First-principles data

1. HgZnCd4SSe5 in P1, #1: DFT (r2SCAN) formation enthalpy -0.69 eV atom⁻¹
2. ferroelectric lithium niobate in R3c, #161: DFT-PBEsol unit-cell parameter a 5.127 Å, unit-cell edge length c 13.81 Å, density ρ 4.684 g/cm^3, average nearest-neighbor distance 1.915 Å, minimum nearest-neighbour distance 1.882 Å [measured: a = 5.148, c = 13.867 Å (stoichiometric composition), density 4.65 g/cm³ (single crystal, 298 K)]
3. AlGa2As3(100) in Imm2, #44, 6.0 Å slab: DFT (r2SCAN) average nearest-neighbor distance 2.438 Å, z_max − z_min of the slab's atomic positions 4.469 Å, minimum nearest-neighbour distance 2.422 Å
4. rock salt zirconium carbide, Ta atom occupying a Zr lattice site, 1 in every 16 substituted: DFT-PBE average DOS within approximately ±0.4 eV of the Fermi level 0.170 states/eV per atom
5. SnGeO4 in I41/a, (001) surface, 10.9 Å film: rigid-ion Morse (force field) surface energy σ 0.82 J m⁻²
6. PbZrGeSiO8 in I-4, #82: DFT-PBEsol density ρ 6.912 g/cm^3, average nearest-neighbor distance 1.796 Å, unit-cell parameter a 4.825 Å, unit-cell edge length c 10.88 Å, average bond length from Zr to its 8 closest atoms 2.203 Å, average bond length from Pb to its 8 closest atoms 2.294 Å
7. NbTi2CN2 in Amm2, #38, neutral missing Ti atom (site 1 of 4), 24 atoms per supercell: DFT-PBEsol (remark: doubtful: it relaxed to a cell whose proportions differ from the given one's by over 8%) average DOS within approximately ±0.4 eV of the Fermi level 0.331 states/eV per atom
8. MoWSe4 in Pmmn, #59, 2D form, 2-layer-thick film: hybrid DFT (HSE06) calculated Eg (direct) 1.865 eV [measured: bulk MoWSe4 (alloy, P63/mmc): smallest direct gap 1.6 eV (80 K, reflectance)]
9. AlInO3 in R3c, #161: DFT-PBE unit-cell parameter a 5.197 Å, unit-cell edge length c 13.52 Å, density ρ 5.981 g/cm^3, average nearest-neighbor distance 1.950 Å, minimum nearest-neighbour distance 1.906 Å
10. Zr3Mg2O8 in P6_3mc, #186, La atom occupying a Zr lattice site, 1 in every 6 substituted: PBE0@PBE calculated widest DOS gap near the Fermi level EF 3.467 eV, calculated occupied-unoccupied gap 2.537 eV, total spin moment ms of the cell 1 μB, highest spin moment of any atom 0.262 μB
11. BiNa, (110) slab, ~12 Å thick ({100} of the parent cubic lattice): PBE+rVV10L (remark: doubtful) average DOS within approximately ±0.2 eV of the Fermi level 0.646 states/eV per atom
12. AlP, (110) film, about 8 Å thick: DFT-PBE conduction band minimum below the vacuum level 4.32 eV
13. MoHfP2 in Imm2, #44: PET-MAD-S 1.6 (machine-learned potential) formation enthalpy -1.01 eV atom⁻¹
14. InSbSeTe2 in R3m, sheet, 1 layer: vdW-DF-C09 calculated Eg 0.55 eV
15. W (tungsten) in Im-3m, #229, (110) surface plane, 9.0 Å slab: DFT-PBE vacuum work function 4.80 eV [measured: work function 5.1 eV ((110) face, clean metal, UV photoelectron spectroscopy)]
16. ZrHfSi2O8 in I-4m2, #119, Al atom occupying a Si lattice site (site 1 of 2), 1 in every 6 substituted: SCAN (remark: doubtful: the moment doesn't fit the electron count, so bands are partly filled on this k-mesh) total spin moment ms of the cell 0.829 μB, highest spin moment of any atom 0.102 μB